{"compound": "CrTiBr6", "space_group": "C2/c, no. 15", "method": "r2SCAN+U+rVV10 shifted to the HSE06 gap", "calculated absorption onset relative to the band gap [eV]": 0.08, "direct absorption edge (α = 10 μm⁻¹) [eV]": 3.32, "direct-transition absorption coefficient α(589 nm) [per μm]": 0.00, "maximum theoretical PV efficiency for a 0.5-micrometer-thick absorber (direct absorption only) [%]": 13.2}
{"compound": "BaMnSn2F8", "space_group": "P-1, no. 2", "method": "r2SCAN+U+rVV10", "effective mass of electrons [m_e]": 1.00}
{"compound": "Ca2La2Pt3", "space_group": "R-3m", "method": "r2SCAN", "plasma frequency ω_p [eV]": 3.54, "rms electron group velocity at E_F [×10⁵ m/s]": 4.08, "resistivity–mean free path product (ρλ) [×10⁻¹⁶ Ω m²]": 17.7, "smallest intraband plasma frequency [eV]": 3.08, "ω_p,max [eV]": 4.32, "ρ × λ (best axis) [×10⁻¹⁶ Ω m²]": 12.5}
{"compound": "Y3Pt4Ga2", "space_group": "C2/m, no. 12", "method": "r2SCAN", "plasma frequency ω_p [eV]": 3.83, "rms electron group velocity at E_F [×10⁵ m/s]": 4.12, "resistivity–mean free path product (ρλ) [×10⁻¹⁶ Ω m²]": 15.4, "smallest intraband plasma frequency [eV]": 2.82, "ω_p,max [eV]": 5.05, "ρ × λ (best axis) [×10⁻¹⁶ Ω m²]": 9.50}
{"compound": "orthorhombic-I ZrO2", "space_group": "Pbca, no. 61", "method": "HSE06", "calculated E_gap [eV]": 5.17, "expt.": "ZrO2 (P21/c): band gap 5.5 eV"}
{"compound": "BaSc2Sn2O", "space_group": "P4/mmm, no. 123", "method": "r2SCAN", "CIELAB lightness": 71, "a* (CIELAB colour)": -3, "CIELAB b*": 4, "CIE 1976 a,b chroma": 5}
{"compound": "Ba2Co9O14", "space_group": "R-3, no. 148", "method": "r2SCAN+U", "N_v at 300 K [per cm³]": 7.4e+20, "ΔE to next VB (same spin) [eV]": 0.00, "energy offset to the valence-band maximum of the other spin channel [eV]": 0.10}
{"compound": "Ca3Pd6Sn5", "space_group": "Pmmn, no. 59", "method": "r2SCAN", "DOS(E_F) (with SOC) [per eV per atom]": 0.44}
{"compound": "CeY2UO8", "space_group": "Pmmm, no. 47", "method": "r2SCAN", "m_e* along a [m_e]": 1.3, "electron effective mass along b [m_e]": 24}
{"compound": "La2Au2Al3", "space_group": "C2/m, no. 12", "method": "r2SCAN", "interband ε_2 at 3 eV": 9.9, "interband ε_2 at 5 eV": 8.8}
{"compound": "Mg2CoV2O8", "space_group": "Cmce, no. 64", "method": "r2SCAN+U", "energy above hull (E_hull) [meV atom⁻¹]": 0.0, "ρ [g/cm^3]": 3.91}
{"compound": "BaIr2GaGe", "space_group": "I4mm, no. 107", "method": "r2SCAN", "interband ε_2 at 0.5 eV": 7.4, "interband ε_2 at 0.75 eV": 6.4, "interband ε_2 at 1 eV": 11, "interband ε_2 at 1.25 eV": 18, "interband ε_2 at 1.5 eV": 25, "interband ε_2 at 2 eV": 15}
{"compound": "LaPtAlN", "space_group": "P4/nmm, no. 129", "method": "r2SCAN", "unscreened Drude plasma energy [eV]": 4.49, "lowest bare plasma energy over all polarisations [eV]": 4.27, "α_s (opaque sample) [%]": 56, "daylight transmittance of a 10 nm film [%]": 61, "width of the hyperbolic region [eV]": 0.00, "average imaginary part of the interband relative permittivity (800–2500 nm)": 10}
{"compound": "WPd6Pt2", "space_group": "C2/m, no. 12", "method": "r2SCAN", "average imaginary part of the interband relative permittivity (800–2500 nm)": 70}
{"compound": "Bi2Ga2Al2O9", "space_group": "Pbam", "method": "r2SCAN", "4p orbital population per Ga atom (occupied states)": 0.7, "band center ε_4p − E_VBM of occupied Ga states [eV]": -3.69, "3p orbital population per Al atom (occupied states)": 0.7, "band center ε_3p − E_VBM of occupied Al states [eV]": -3.17, "2p orbital population per O atom (occupied states)": 5.1, "band center ε_2p − E_VBM of occupied O states [eV]": -2.36}
{"compound": "GdHfF7", "space_group": "P21", "method": "r2SCAN", "energy above hull (E_hull) [meV atom⁻¹]": 17, "cohesive energy E_c [eV per atom]": 6.05, "ρ [g/cm^3]": 5.46, "SOC-corrected formation energy [eV per atom]": -4.205}